DFT results

Within GFN1-xTB (tight binding), γ-copper(I) chloride (+1% uniaxial deformation along [001]) is found to have a volume of 20.9 Å³/atom. Experimentally, unstrained CuCl (F-43m) has a volume of 19.90 Å³/atom (diffraction).
Within DFT (PBE), HfNi12Ga3 (P4/mmm) (+2% biaxial strain in the (001) plane, other dimensions held) is found to have a largest spin moment on one atom of 0.002 μB.
Within PET-MAD-S 1.6 (machine-learned potential), RbLiAu2 (P4/mmm, tetragonal) is found to have a shear modulus (Hill average) of 12.00 GPa, a Young's modulus (Hill average) of 31.61 GPa, an elastic constant C11 of 30.99 GPa, an elastic constant C12 of 22.94 GPa, an elastic constant C13 of 21.33 GPa and an elastic constant C33 of 87.22 GPa.
Nb3AsP2 (Cm, monoclinic) (biaxially strained by +4.5% in the (001) plane) was studied in LAK, where its density of states within about 0.4 eV of the Fermi level equals 0.240 states/eV per atom.
Within DFT (PBEsol), HfZrN2 (P3m1, trigonal) is found to have a volume of 11.6 Å³/atom.
Hf2ZrTiO8 (Pmm2) (+1.5% uniaxial strain along [100]) was studied in PET-OMAD-S (machine-learned potential), where its volume equals 13.3 Å³/atom.
La2PbTiO6 (R-3, rhombohedral) was studied in SevenNet-l3i5 (machine-learned potential), where its volume equals 15.5 Å³/atom.
Within r2SCAN meta-GGA, B2 TiAu (Pm-3m, cubic) is found to have a magnetic moment of 0.55 μB/atom.
NbZr3O8 (P-4m2, tetragonal) (P = 4.5 GPa) was studied in DFT (PBEsol) (remark: doubtful), where its density of states within about 0.4 eV of the Fermi level equals 0.254 states/eV per atom.
Na3Co2O4 (Cmcm, orthorhombic) was studied in PBE+U, where its volume equals 13.3 Å³/atom.
Within DFT (PBE), Ta2HfNbCo6Ga2 (P3m1, trigonal) is found to have a density of states within about 0.4 eV of the Fermi level of 1.244 states/eV per atom.
Within DFT (PBEsol), TiVO4 (I-4m2) (at 4 GPa) is found to have a volume of 10.7 Å³/atom.
Within PBE0, YScInN3 (P3m1, trigonal) (biaxially strained by -1.6% in the (10-10) plane) is found to have a calculated band gap of 2.92 eV.
Within DFT (PBE), LaNdCuO4 (I4mm, tetragonal) (-2.4% uniaxial deformation along [110]) is found to have a volume of 13.8 Å³/atom.
Within r²SCAN+D4, eta2-AlCu (ε_biax = +3% in the (001) plane, all other strains zero) is found to have a density of states within about 0.2 eV of the Fermi level of 0.201 states/eV per atom.
Within PW91, SnSi4C5 (P3m1, trigonal) (+3.38% [1-100]/[11-20] shear strain) is found to have a calculated smallest direct gap of 2.419 eV.